Q: What does r²SCAN give for KAc(SO4)2 (space group P-1, #2)?
A: The sulfur 3p occupation number per atom is 1.2, the S 3p-band center vs. VBM (occupied states) is -5.90 eV, the oxygen 2p occupation number per atom is 4.8 and the O 2p-band center vs. VBM (occupied states) is -2.59 eV.

Task: estimate the HSE06 result for ordered Ga0.5Al1.5O3 (space group R-3, #148).
Answer: calculated band gap Eg 6.89 eV
Experimentally, Ga0.5Al1.5O3 (alloy, R-3c) has a band gap of 7.88 eV (film, XPS energy-loss onset).

Q: What does r²SCAN give for Ta5W4 (space group I4/mmm)?
A: The electronic density of states N(EF) with SO coupling is 0.77 per eV per atom and the E_coh (SOC) is 7.64 eV per atom.

Task: estimate the r²SCAN result for C36 HfFe2 (space group P63/mmc, #194).
Answer: electronic density of states N(EF) with SO coupling 0.52 per eV per atom and E_coh (SOC) 5.33 eV per atom